- Ge2SSe (space group Pmc21), sheet, 4 layers: SCAN (remark: doubtful) ionisation energy 4.9 eV; vs expt.: Ge2SSe (alloy, Pnma): ionisation energy 5.6 eV (XPS)
- ordered ZrSnS3.5Se0.5 (space group P3m1): PBE+D3(BJ) (remark: doubtful) ε_∞ (isotropic average) 9.553, polarization-averaged long-wavelength refractive index 3.091
- W3MoO12 (space group P4): GGA-PBEsol cell parameter a 5.241 Å, lattice constant c 7.882 Å
- Ca3MgCdO5 (space group Imm2): GGA-PBEsol E_mix (ref. Mg4CdO5 and Ca4CdO5, both Immm) 40.42 meV atom⁻¹
- MgFeF4, (100) film, about 10 Å thick ({110} on the underlying tetragonal axes), with Cl for the outermost F: r²SCAN computed band gap 0.0 eV
- Cd3SeTe2 (space group Imm2), (010) surface plane, 20.6 Å thick film: GGA-PBEsol computed band gap 0.8 eV
- GaAlNAs (space group P3m1), (11-20) surface, 3.5 Å film: LDA ionisation energy 5.4 eV
- CoPd2Ni (space group Pmmm): r²SCAN DOS within ~0.2 eV of E_F 0.985 states/eV per atom, mean Fermi velocity ⟨v_F⟩ 3.198 10⁵ m/s, near-E_F spin polarization -72.75 %, highest spin moment of any atom 2.153 Bohr magnetons
- hexagonal WO3 (space group P6/mmm), (11-20) surface, 12.4 Å film: AM05 ionisation energy 6.8 eV
- PtSe (space group P42/mmc), As substituting for Se, 1 in 16: GGA-PBEsol energy of substitution 0.7 eV
- YCI (space group C2/m): PBE+D3(BJ) cell parameter a 7.189 Å, b-axis length 3.850 Å, lattice constant c 10.36 Å, mass per unit volume 5.292 g/cc, average nearest-neighbour interatomic distance 2.244 Å, angle between the a and c axes of the conventional cell 93.85 °; vs expt.: a = 7.174, b = 3.866, c = 10.412 Å (diffraction structure determination, on the paper's own axes)
- CaCO (space group I4mm), (100) surface plane, 9.0 Å thick film: GGA-PBEsol work function φ 2.7 eV
- tetragonal MoO2, (001) surface plane, 6.4 Å thick film: GGA-PBEsol computed band gap 0.0 eV
- Zr4TaC5 (space group I4/mmm): SevenNet-l3i5 (machine-learned potential) formation enthalpy -0.8 eV/atom
- ordered TaAs0.5P0.5 (space group Imm2): optB88-vdW DOS within ~0.2 eV of E_F 0.123 states/eV per atom
- Mg2ZnSi2 (space group P2/c): GGA-PBEsol cell parameter a 5.537 Å, b-axis length 4.969 Å, lattice constant c 7.246 Å, mass per unit volume 3.040 g/cc, average nearest-neighbour interatomic distance 2.549 Å, angle between the a and c axes of the conventional cell 111.2 °
- TaNb2 (space group Fmmm), (001) surface plane, 21.1 Å thick film: GGA-PBEsol (remark: doubtful: it includes the strain energy of another functional's geometry) γ_surf 2.3 J/m²
- HfGa2 (space group I41/amd), (001) surface, 6.3 Å film: vdW-DF-C09 (remark: doubtful: it includes the strain energy of another functional's geometry) γ_surf 1.7 J/m²
- In2AlP3 (space group P3m1), v_{Al}^{×}, 24-atom simulation cell, with respect to the elemental phases: GGA-PBEsol (remark: doubtful) formation energy 4.6 eV
- Ga2AlAs2Sb (space group P3m1): GGA-PBE atomic volume 26 Å³/atom
- rhombohedral GeSe (space group R3m), sheet, 5L: rVV10 (remark: doubtful) work function φ 5.4 eV; vs expt.: GeSe (Pnma): work function 5.27 eV (photoemission)
- Cd2Hg3ZnTe6 (space group P3m1): r²SCAN computed E_gap (HOMO-LUMO) 0.079 eV
- ScInO3 (space group R3c), Ga_{In}, 1 of 8 replaced: SCAN (remark: doubtful: it includes the strain energy of another functional's geometry) energy of substitution -0.2 eV
- LiBiO3 (space group R-3c), (11-20) surface plane, 5.4 Å thick film: LDA (remark: doubtful: it includes the strain energy of another functional's geometry) γ_surf 1.3 J/m²